Simulation summary

CSe in Pnma, No. 62, at a pressure of 1.5 GPa by DD-r2SCANH => computed Eg^dir 3.397 eV
barium disulfide (BaS2) in Immm, No. 71 by r2SCAN => mean atomic volume 30.6 Å³/atom [expt.: BaS2 (C2/c): volume = 29.04 Å³/atom (diffraction)]
10H-ZnS in P63mc, -0.8% biaxial strain in the (0001) plane by Stillinger-Weber (force field) => mean atomic volume 19.6 Å³/atom [expt.: unstrained ZnS (10-layer polytype, P63mc): volume = 19.76 Å³/atom (diffraction)]
Al4NPBi2 in Pm, No. 6 by MACE-MPA-0 (machine-learned potential) (remark: doubtful: it relaxed to a cell whose proportions differ from the given one's by over 8%) => min. optical phonon freq. at Γ (imag. as negative) 36.05 cm^-1
Fe2Ga2S5 in P-3m1, No. 164 by r2SCAN+rVV10 (remark: not the ground state; without LO-TO splitting) => highest-frequency Γ mode without LO–TO splitting 442 cm^-1
Si2Al3 in R-3m by r2SCAN => mean atomic volume 15.0 Å³/atom
KMgSb in P4/nmm, No. 129 by PET-OMAD-S (machine-learned potential) => mean atomic volume 31.1 Å³/atom [expt.: volume = 31.65 Å³/atom (diffraction)]
InGaS3 in Cmc21 by r2SCAN+rVV10 => mean atomic volume 22.3 Å³/atom
HfTiRuPtSb2 in Cc, No. 9, ε_[010] = +0.8%, uniaxial by r2SCAN => min. optical phonon freq. at Γ (imag. as negative) 94.11 cm^-1
Rb2MoCl4Br2 in I4/mmm, No. 139 by PET-OMat-S (machine-learned potential) => ΔEf -1.50 eV/atom
CsBrF2 in P63/mmc, No. 194 by r2SCAN => computed Eg^dir 3.693 eV
Cs2RbInF4 in P2/m, No. 10 by vdW-DF2 => min. optical phonon freq. at Γ (imag. as negative) -55.80 cm^-1
GeAs2S4 in R-3m, No. 166 by DD-RSH-CAM => computed Eg^dir 0.993 eV
sodium auride (NaAu) in Fm-3m, No. 225 by r2SCAN => mean atomic volume 25.7 Å³/atom
HfZrZnIn in I4/mmm, No. 139 by r2SCAN+rVV10 => ΔEf -0.30 eV/atom
ScInAl2N4 in C2/m, No. 12, biaxially strained by +0.8% in the (100) plane by PBEsol => strain-induced change in total energy 1.976 meV atom⁻¹, average in-plane stress (tensile positive) 4.101 GPa
NaScIn2Cl6 in R3 by evGW@r2SCAN => computed band gap 6.51 eV
Ba2InPO6 in Fm-3m, No. 225 by PBEsol => B0 162 GPa
GaB4As5 in Cm by PBEsol (remark: without LO-TO splitting) => highest-frequency Γ mode without LO–TO splitting 662 cm^-1
In2PdNi in P4/mmm, No. 123, [001], [100] shear strain component = +2.25% by PET-OMat-S (machine-learned potential) => min. optical phonon freq. at Γ (imag. as negative) 50.54 cm^-1
elpasolite cesium silver bismuth chloride, biaxially strained by -0.8% in the (001) plane by rev-vdW-DF2 => mean atomic volume 31.5 Å³/atom [expt.: unstrained Cs2AgBiCl6 (Fm-3m): volume = 31.43 Å³/atom (293 K, diffraction)]
Cs2AgRhF6 in Fm-3m, No. 225 by PBEsol+DMFT => max. long-lived d moment (PM state) 0.000 Bohr magnetons, largest instantaneous d-electron local moment 0.816 Bohr magnetons
MgScAg2 in Fm-3m, No. 225 by rSCAN => mean atomic volume 18.9 Å³/atom
YAuZnAl2 in I4mm, No. 107, fixed YCuZnAl2 cell by LDA => electronic density of states near the Fermi level (within about 0.2 eV) 0.369 states/eV per atom